hexagonal TaB2
functional: DFT (PBEsol)
lattice parameter a: 3.087 angstrom
lattice constant c: 3.289 angstrom
crystallographic density D_x: 12.39 g/cc
mean distance to the closest neighbouring atom: 1.997 angstrom
expt.: a = 3.098, c = 3.227 Å, density 12620 kg/m³, or 12.62 g/cm³ (hexagonal)

CdZn4S5 in R3m, no. 160
functional: DFT (PBE)
lattice parameter a: 3.907 angstrom
lattice constant c: 48.32 angstrom
crystallographic density D_x: 4.166 g/cc
mean distance to the closest neighbouring atom: 2.372 angstrom

WTe2 in Pmn21, no. 31, uniaxial strain ε = -2% along [010]
functional: PBE+D3(BJ)
lattice parameter a: 3.499 angstrom
unit-cell parameter b: 6.138 angstrom
lattice constant c: 13.77 angstrom
crystallographic density D_x: 9.862 g/cc
mean distance to the closest neighbouring atom: 2.743 angstrom
shortest W–X distance (X in the first shell): 2.721 angstrom
expt.: WTe2 (orthorhombic Td, Pmn21): a = 3.496, b = 6.282, c = 14.073 Å (earlier experimental lattice parameter, on the paper's own axes); unstrained WTe2 (orthorhombic, Pmn21): density 9.51 g/cm³

Tb4IrNi6Ge6 in Im-3m, no. 229
functional: DFT (PBE)
lattice parameter a: 8.212 angstrom

HfTaNbN3 in Imm2
functional: DFT (PBEsol)
lattice parameter a: 3.108 angstrom
unit-cell parameter b: 4.394 angstrom
lattice constant c: 9.497 angstrom
crystallographic density D_x: 12.66 g/cc
mean distance to the closest neighbouring atom: 2.181 angstrom
shortest Hf–X distance (X in the first shell): 2.166 angstrom

Au4C2Ge in R3m, at 3 GPa
functional: DFT (PBE)
lattice parameter a: 3.210 angstrom
lattice constant c: 37.49 angstrom
crystallographic density D_x: 13.17 g/cc
mean distance to the closest neighbouring atom: 2.279 angstrom
average Au-site bond length (first coordination sphere): 2.259 angstrom

Sn2CGe in Pm, no. 6, pressure: 3 GPa
functional: DFT (PBEsol)
lattice parameter a: 6.173 angstrom
unit-cell parameter b: 2.773 angstrom
lattice constant c: 8.726 angstrom
crystallographic density D_x: 7.260 g/cc
mean distance to the closest neighbouring atom: 2.198 angstrom
shortest Ge–X distance (X in the first shell): 2.063 angstrom

CdTe5 in Pmna, no. 53, uniaxial strain ε = +0.5% along [010]
functional: PBE+D3(BJ)
lattice parameter a: 7.875 angstrom
unit-cell parameter b: 6.148 angstrom
lattice constant c: 7.657 angstrom
crystallographic density D_x: 6.722 g/cc
mean distance to the closest neighbouring atom: 3.013 angstrom
shortest Cd–X distance (X in the first shell): 3.074 angstrom

Ga5PAs4 in Cm
functional: r2SCAN meta-GGA
lattice parameter a: 13.18 angstrom
unit-cell parameter b: 3.978 angstrom
lattice constant c: 9.737 angstrom
crystallographic density D_x: 5.077 g/cc
mean distance to the closest neighbouring atom: 2.417 angstrom
lattice angle β of the conventional cell: 119.5 degrees

epsilon-InSe in P-6m2, no. 187
functional: PBE+D3(BJ)
lattice parameter a: 4.024 angstrom
lattice constant c: 16.56 angstrom
crystallographic density D_x: 5.543 g/cc
mean distance to the closest neighbouring atom: 2.655 angstrom
shortest In–X distance (X in the first shell): 2.655 angstrom
distance from indium to the furthest atom in its first coordination sphere: 2.782 angstrom
expt.: a = 4.005, c = 16.64 Å (X-ray diffraction); InSe (phase not stated): density 5.55 g/cm³

Cs2In2Br3F3 in R3m, no. 160, (0001) in-plane biaxial strain of +2.4%
functional: DFT-LDA
lattice parameter a: 7.385 angstrom
lattice constant c: 16.94 angstrom
crystallographic density D_x: 4.933 g/cc
mean distance to the closest neighbouring atom: 2.536 angstrom
shortest In–X distance (X in the first shell): 2.072 angstrom
distance from indium to the furthest atom in its first coordination sphere: 2.652 angstrom

MgZnO2 in P3m1, no. 156, P3m1 atomic arrangement with 50% mixed pairs
functional: DFT (PBEsol)
lattice parameter a: 3.265 angstrom
lattice constant c: 15.37 angstrom
crystallographic density D_x: 4.273 g/cc
mean distance to the closest neighbouring atom: 1.971 angstrom

Ag2CuLaCl6 in Fm-3m, at 2 GPa
functional: DFT (PBEsol)
lattice parameter a: 9.998 angstrom
crystallographic density D_x: 4.193 g/cc
mean distance to the closest neighbouring atom: 2.612 angstrom
⟨d_NN⟩ (Ag site, 12-fold coordination): 3.538 angstrom

PbBaZr2O6 in P4/mmm, no. 123
functional: r2SCAN meta-GGA
lattice parameter a: 4.185 angstrom
lattice constant c: 8.364 angstrom
crystallographic density D_x: 7.062 g/cc
mean distance to the closest neighbouring atom: 2.260 angstrom
shortest Zr–X distance (X in the first shell): 2.070 angstrom
distance from zirconium to the furthest atom in its first coordination sphere: 2.112 angstrom

MgZnSe2 in R3m, no. 160, (0001) in-plane biaxial strain of +0.75%
functional: DFT-LDA
lattice parameter a: 4.071 angstrom
lattice constant c: 19.83 angstrom
crystallographic density D_x: 4.333 g/cc
mean distance to the closest neighbouring atom: 2.454 angstrom
shortest Mg–X distance (X in the first shell): 2.514 angstrom
distance from magnesium to the furthest atom in its first coordination sphere: 2.554 angstrom

Zn3Bi2S2Cl8 in C2/m, no. 12, (001) in-plane biaxial strain of -0.5%
functional: PBE+D3(BJ)
lattice parameter a: 12.33 angstrom
unit-cell parameter b: 7.178 angstrom
lattice constant c: 8.995 angstrom
crystallographic density D_x: 4.527 g/cc
mean distance to the closest neighbouring atom: 2.548 angstrom
shortest Bi–X distance (X in the first shell): 2.664 angstrom